{"formula": "Pt4BeZn3", "sg": "P4/mmm, tetragonal", "xc": "r2SCAN", "average volume per atom [Å³ per atom]": 13.4}
{"formula": "Sr2Rh7P6", "sg": "P-421m", "expt.": "volume 16.77 Å³/atom (diffraction)", "xc": "r2SCAN", "average volume per atom [Å³ per atom]": 16.9}
{"formula": "P4ON6", "sg": "Pnnm, orthorhombic", "xc": "HSE06", "average volume per atom [Å³ per atom]": 13.0}
{"formula": "MgGa2SnN4", "sg": "Pmn2_1, orthorhombic", "xc": "r2SCAN", "average volume per atom [Å³ per atom]": 12.6}
{"formula": "BaSrMgWO6", "sg": "F-43m", "xc": "r2SCAN+rVV10", "average volume per atom [Å³ per atom]": 12.8}
{"formula": "ZrNb3N4", "sg": "Pm-3m, cubic", "xc": "r2SCAN", "average volume per atom [Å³ per atom]": 11.1}
{"formula": "Ba3Ir", "sg": "P6_3/mcm, hexagonal", "xc": "r2SCAN", "average volume per atom [Å³ per atom]": 51.3}
{"formula": "LaRuSi3", "sg": "I4mm", "xc": "r2SCAN", "average volume per atom [Å³ per atom]": 18.1}
{"formula": "Cu6SnMoS8", "sg": "F-43m, cubic", "xc": "r2SCAN", "average volume per atom [Å³ per atom]": 19.6}
{"formula": "Sc2V3O8", "sg": "C2/m, monoclinic", "xc": "r2SCAN", "average volume per atom [Å³ per atom]": 10.8}
{"formula": "Cs2Ag2ZrSe4", "sg": "C222, orthorhombic", "xc": "r2SCAN+rVV10", "average volume per atom [Å³ per atom]": 31.3}
{"formula": "ScCo3C", "sg": "Pm-3m", "xc": "r2SCAN", "average volume per atom [Å³ per atom]": 11.3}